Simulation summary

1. NaMnInCl₆ (space group P4₂nm): r²SCAN+U+rVV10 m*_DOS (electrons) 0.62 m_e, conduction band effective density of states N_c at 300 K 1.2e+19 per cm³, gap to the next-higher conduction band in the same spin channel 0.18 eV, m_h* 31 m_e, valence band DOS mass 17 m_e, hole effective density of states (Nv) at 300 K 1.7e+21 per cm³
2. CsAs₄F₁₃ (space group I4̄): DFT-r2SCAN m*_DOS (electrons) 3.8 m_e, conduction band effective density of states N_c at 300 K 1.9e+20 per cm³, splitting between the lowest and second-lowest conduction bands 0.43 eV, m_h* 8.1 m_e, valence band DOS mass 7.3 m_e, hole effective density of states (Nv) at 300 K 5e+20 per cm³
3. Ba2Pd4BiSb3 (space group P-4m2): DFT-HSE06 theoretical energy gap including spin-orbit interaction 0.00 eV
4. Sr₃Bi₂V₃O₁₄ (space group P1̄): DFT-r2SCAN N(E_F) 0.21 per eV per atom
5. C₇H₄N₄S (space group P2₁/c): r²SCAN+rVV10 m*_DOS (electrons) 7.5 m_e, conduction band effective density of states N_c at 300 K 5.2e+20 per cm³, splitting between the lowest and second-lowest conduction bands 0.00 eV, m_h* 3.6 m_e, valence band DOS mass 3.3 m_e, hole effective density of states (Nv) at 300 K 1.5e+20 per cm³
6. Ta₃TeBr₇ (space group Cm): r²SCAN+rVV10 electron effective mass m_e* at 8° from the (001) normal 2.2 m_e, electron m* (∥ b) 2.9 m_e, conduction-band effective mass at 8° from the a axis 4.3 m_e
7. KFeUSe₃ (space group Cmcm): r²SCAN+rVV10 absolute local spin moment on Fe including SOC 3.05 μB, absolute local spin moment on U including SOC 2.03 μB, total spin magnetic moment with spin-orbit coupling 1.10 μB per formula unit
8. Rb₂Sb₂OF₁₀ (space group P2₁/c): DFT-r2SCAN heat of formation -2.70 eV/atom
9. Bi₂PdF₈ (space group C2/m): r²SCAN+rVV10 energy above hull (E_hull) 61 meV per atom, cohesive energy of the solid 3.78 eV/atom, density ρ 7.91 g/cm^3, formation energy with SOC -2.162 eV/atom
10. CaMg₃Sn₂ (space group C2/m): DFT-r2SCAN heat of formation -0.35 eV/atom
11. Ba₂In₃PaTe₆ (space group C2/m): r²SCAN+rVV10 heat of formation -1.04 eV/atom
12. HfZrCS (space group P6₃mc): DFT-r2SCAN plasma frequency 3.35 eV, RMS Fermi velocity 6.44 ×10⁵ m/s, λ × ρ_0 29.9 ×10⁻¹⁶ Ω m², lowest plasma frequency ω_p 2.67 eV, ω_p,max 3.64 eV, resistivity–mean free path product along the best axis 25.5 ×10⁻¹⁶ Ω m²
13. Fr₂NaMoF₆ (space group Fm3̄m): r²SCAN+U hole effective density of states (Nv) at 300 K 3.4e+21 per cm³, energy separation to the next valence band of the same spin 0.00 eV, energy spacing ΔE between the α- and β-spin valence-band tops 2.77 eV
14. BaRhInGe (space group P4/nmm): DFT-r2SCAN theoretical E_g 0.00 eV
15. Gd₅Ru₂O₁₂ (space group C2/m): DFT-r2SCAN conduction-band effective mass at 4° from the a axis 4.0 m_e, electron m* (∥ b) 17 m_e, electron effective mass m_e* at 4° from the (001) normal 19 m_e
16. Fr₂Li₃GaO₄ (space group Ibam): r²SCAN shifted to the HSE06 gap photon energy at which the direct absorption coefficient reaches 1 μm⁻¹ 4.87 eV, theoretical onset–gap separation (E_onset − E_gap) 0.06 eV, photon energy at which the direct absorption coefficient reaches 10 μm⁻¹ 5.80 eV, optical absorption coefficient for vertical transitions at a wavelength of 589 nm 0.00 per μm, photovoltaic efficiency limit of a 0.5 μm film from direct optical transitions 0.0 %
17. C₄H₁₂O₁₄P₂Zn (space group P1̄): r²SCAN+rVV10 elastic stiffness C45 -3.2 GPa, elastic stiffness C46 0.1 GPa, elastic stiffness C56 7.2 GPa
18. ScCr₂Al₄ (space group I4/mmm): DFT-r2SCAN mean Bader effective charge Q_B of Sc 1.40 e, mean Bader effective charge Q_B of Cr -0.13 e, mean Bader effective charge Q_B of Al -0.29 e
19. SbP2O7 (space group P21/c): DFT-r2SCAN number of 5s electrons per antimony atom in filled states 1.2, occupied Sb 5s band center relative to the valence band maximum -7.00 eV, number of 5p electrons per antimony atom in filled states 1.2, occupied Sb 5p band center relative to the valence band maximum -6.37 eV, number of 3p electrons per phosphorus atom in filled states 1.1, occupied P 3p band center relative to the valence band maximum -6.29 eV
20. h-YMnO₃ (space group P6₃cm): r²SCAN+U elastic stiffness C11 228 GPa, elastic stiffness C12 112 GPa, elastic stiffness C13 127 GPa, elastic stiffness C33 325 GPa, elastic stiffness C44 101 GPa; vs expt.: C11 = 185 GPa (hexagonal, single crystal, 4 K, pulsed-echo ultrasound), C33 = 298 GPa (hexagonal, single crystal, 4 K, pulsed-echo ultrasound), C44 = 98.6 GPa (hexagonal, single crystal, 4 K, pulsed-echo ultrasound)
21. Sr₈RhAu₂In (space group P2/m): DFT-r2SCAN mean Bader effective charge Q_B of Sr 1.17 e, mean Bader effective charge Q_B of Rh -2.76 e, mean Bader effective charge Q_B of Au -2.09 e, mean Bader effective charge Q_B of In -2.40 e
22. Li₄AgBr₅ (space group P3m1): r²SCAN+rVV10 shifted to the HSE06 gap photon energy at which the direct absorption coefficient reaches 1 μm⁻¹ 3.76 eV, theoretical onset–gap separation (E_onset − E_gap) 0.30 eV, photon energy at which the direct absorption coefficient reaches 10 μm⁻¹ 6.03 eV, optical absorption coefficient for vertical transitions at a wavelength of 589 nm 0.00 per μm, photovoltaic efficiency limit of a 0.5 μm film from direct optical transitions 0.6 %
23. BaNd2PtO5 (space group P4/mbm): DFT-r2SCAN elastic stiffness C11 205 GPa, elastic stiffness C12 107 GPa, elastic stiffness C13 88.4 GPa, elastic stiffness C33 253 GPa, elastic stiffness C44 47.2 GPa, elastic stiffness C66 75.6 GPa
24. La₁₂Ni₆Ag (space group Im3̄): DFT-r2SCAN real part ε_1 of the complex permittivity for 633 nm light -8.1, imaginary permittivity ε″ at 633 nm 17
25. Sr2AgAuSb2 (space group P-6m2): r²SCAN+rVV10 number of 5p electrons per antimony atom in filled states 4.5, Sb 5p-band center vs. E_F (occupied states) -2.91 eV
26. TlCuSnCl₆ (space group P3̄1c): r²SCAN+rVV10 EFG tensor eigenvalue V_zz for Tl -5.29 ×10²¹ V/m², η of the EFG at Tl 0.00, EFG tensor eigenvalue V_zz for Cu 1.54 ×10²¹ V/m², η of the EFG at Cu 0.00, absolute value of the nuclear quadrupole coupling constant of copper 8.19 MHz, max. NQR freq. (Cu) 4.09 MHz
27. CrAs₂ (space group C2/m): DFT-r2SCAN EFG tensor eigenvalue V_zz for Cr -1.09 ×10²¹ V/m², η of the EFG at Cr 0.63, absolute value of the nuclear quadrupole coupling constant of chromium 3.96 MHz, max. NQR freq. (Cr) 2.10 MHz
28. TiCuGa (space group P-6m2): DFT-r2SCAN N(E_F) 0.62 per eV per atom
29. Y3ONTe2 (space group Pnma): DFT-r2SCAN number of 5s electrons per tellurium atom in filled states 1.7, occupied Te 5s band center relative to the valence band maximum -10.58 eV, number of 5p electrons per tellurium atom in filled states 4.7, occupied Te 5p band center relative to the valence band maximum -2.10 eV
30. Ta2O5 (space group Pbam): DFT-r2SCAN average atomic basin volume of tantalum from Bader analysis 10.8 Å^3, average atomic basin volume of oxygen from Bader analysis 17.7 Å^3
31. ScZrFe2 (space group Fm-3m): DFT-r2SCAN net magnetization 0.00 μB/atom
32. AgGa₁₄Al (space group P4/mmm): DFT-r2SCAN N(E_F) 0.33 per eV per atom